Task: estimate the PBEsol result for HfFe₂Al [Pm3̄m, No. 221].
Answer: formation energy -0.37 eV atom⁻¹

Q: What does PBEsol give for SrLi2Ni [Cmcm]?
A: The Debye temperature from elastic wave velocities is 260.6 K.

Q: What does r2SCAN give for PtCu₃ [P4/nmm, No. 129] (+2.4% biaxial strain in the (001) plane, other dimensions held)?
A: The calculated band gap is 0.00 eV.
Measurements on unstrained PtCu3 (disordered fcc (A1), Fm-3m) find a band gap of 0 eV (metallic, no gap).

Q: What does r2SCAN give for W2CoAl3 [R-3m] (+3% biaxial strain in the (0001) plane)?
A: The DOS within ~0.2 eV of EF is 0.289 states/eV per atom, the strain energy is 30.86 meV atom⁻¹ and the mean in-plane normal stress in the tension-positive convention is 11.66 GPa.

Q: What does r2SCAN give for Si2H2Cl4 [P21/c] (at 3 GPa)?
A: The calculated band gap is 4.86 eV.

Q: What does HSE06 give for La₃CuZrS₇ [P6₃, No. 173] (-2.4% biaxial strain in the (10-10) plane)?
A: The average electron effective mass is 0.74 m0.

Q: What does mBEEF give for Rb₂RuF₆ [P3̄m1, No. 164]?
A: The maximum atom-resolved spin moment is 1.642 μ_B.

Q: What does r2SCAN+D3(BJ) give for C₁₀H₂F₄O₂S [P1̄, No. 2] (at 2 GPa)?
A: The average volume per atom is 10.4 Å³ per atom.
In experiments on C10H2F4O2S (P-1) at ambient pressure, the volume is 11.88 Å³/atom (120 K, diffraction).

Q: What does MS1 give for Ni2CuSn [P4/mmm]?
A: The formation energy is -0.13 eV atom⁻¹.

Q: What does HSE06 give for H₄MnAs₃NS₆ [R3, No. 146] (+1.5% biaxial strain in the (0001) plane)?
A: The calculated band gap is 3.04 eV.
Measurements on unstrained H4MnAs3NS6 (R3) find a band gap of 2.08 eV (optical absorption edge).

Q: What does LDA give for RbKNaAgF6 [F-43m]?
A: The average volume per atom is 14.6 Å³ per atom.

Q: What does PBEsol+SOC give for ScTi₂FeO₆ [R3, No. 146]?
A: The magnetization M is 0.30 μ_B/atom.

Q: What does PET-OMat-S (machine-learned potential) give for Nb₂WSi₃C₆ [P3m1, No. 156]?
A: The average volume per atom is 12.2 Å³ per atom.

Q: What does HSE06+BSE give for ScCl₃ [Pmmn, No. 59] (on the lattice of YCl3)?
A: The Eb^exc of the direct-exciton ground state is 1.461 eV, the lowest dipole-allowed exciton energy is 3.360 eV, the threshold energy for strong absorption (10 per micrometer) is 3.514 eV, the reflectivity R(λ = 589 nm) is 11.46 % and the RI at 589 nm is 2.023.

Task: estimate the rVV10 result for V₂Sn₃S₁₀ [C2/m, No. 12] (on the lattice of V2Sn3Se10).
Answer: calculated smallest direct gap 0.174 eV

Task: estimate the PBEsol result for Li₃ScAs₂ [P3̄m1, No. 164].
Answer: formation energy -0.93 eV atom⁻¹